In the lab, unstrained BaBiO3 (C2/m) shows a volume of 16.42 Å³/atom (diffraction).
Q: What does PBE give for monoclinic BaBiO3 [C2/m] (-1% uniaxial strain along [010])?
A: The cell volume per atom is 17.0 Å³ per atom.

In experiments on CdS (F-43m), the volume is 24.81 Å³/atom (diffraction).
Q: What does RPBE give for zinc-blende CdS [F-43m]?
A: The cell volume per atom is 27.1 Å³ per atom.

Q: What does SevenNet-l3i5 (machine-learned potential) give for CuAsTe [Pnma]?
A: The cell volume per atom is 25.6 Å³ per atom.

Q: What does PBEsol give for ordered Ge0.25Si0.75O2 [P3]?
A: The cell volume per atom is 16.3 Å³ per atom.

Q: What does LDA give for HfTi2VO8 [Cmmm]?
A: The cell volume per atom is 10.4 Å³ per atom.

Q: What does PET-OMat-S (machine-learned potential) give for Sr2CoVO6 [P4/mmm]?
A: The cell volume per atom is 11.8 Å³ per atom.

Task: estimate the revPBE+D4 result for MgS2 [R-3m] (started as C2/m).
Answer: cell volume per atom 19.9 Å³ per atom

Q: What does rev-vdW-DF2 give for SnSSe [P3m1] (P3m1 order with 10% unlike pairs)?
A: The cell volume per atom is 24.6 Å³ per atom.

Measurements on Ca3PbO (Pm-3m) at ambient pressure find a volume of 22.77 Å³/atom (diffraction).
Q: What does PET-OMAD-S (machine-learned potential) give for cubic antiperovskite Ca3PbO (at 1 GPa)?
A: The cell volume per atom is 21.7 Å³ per atom.

Q: What does rev-vdW-DF2 give for Ge2VSbSe5 [P3m1]?
A: The cell volume per atom is 23.0 Å³ per atom.

Q: What does LDA give for Pb2TiMnO6 [P4/mmm] (-1.6% uniaxial strain along [110])?
A: The cell volume per atom is 11.2 Å³ per atom.

Q: What does LDA give for Ba2F2ClI [P4mm]?
A: The cell volume per atom is 24.5 Å³ per atom.

Q: What does PET-OMAD-S (machine-learned potential) give for ordered Si0.5Ge0.5C2P4 [P-43m]?
A: The cell volume per atom is 58.3 Å³ per atom.

Task: estimate the PET-MAD-S 1.6 (machine-learned potential) result for W4CS [I-4m2].
Answer: cell volume per atom 13.9 Å³ per atom

Task: estimate the r2SCAN result for Pb6S5Se [C2/m].
Answer: cell volume per atom 27.1 Å³ per atom

Task: estimate the PBEsol result for MgHfZr2 [Pmm2] (at 2 GPa).
Answer: cell volume per atom 21.4 Å³ per atom

Q: What does PBE give for Zr6GaSn [P-6m2] (-2% biaxial strain in the (0001) plane)?
A: The cell volume per atom is 20.9 Å³ per atom.

Q: What does PBE give for Al7P3As4 [C2] (-2% biaxial strain in the (001) plane)?
A: The cell volume per atom is 21.8 Å³ per atom.

Q: What does SevenNet-l3i5+D3(BJ) (machine-learned potential) give for SrLa2SnO6 [R32]?
A: The cell volume per atom is 17.7 Å³ per atom.

Task: estimate the PET-OMAD-S (machine-learned potential) result for Hf6CN3 [Pm].
Answer: cell volume per atom 13.8 Å³ per atom

Q: What does optB88-vdW give for Pb11Bi [Pmm2]?
A: The cell volume per atom is 33.6 Å³ per atom.

Q: What does MACE-MPA-0 (machine-learned potential) give for ordered Li2MgSi0.5Sn0.5 [Cmm2] (-1% uniaxial strain along [001])?
A: The cell volume per atom is 17.6 Å³ per atom.

Q: What does r²SCAN+D3(BJ)-ATM give for ordered In0.75Ga0.25Se [Cm] (+2.4% uniaxial strain along [010])?
A: The cell volume per atom is 28.8 Å³ per atom.

Task: estimate the PBEsol result for RuCoSi2 [P4/mmm].
Answer: cell volume per atom 11.4 Å³ per atom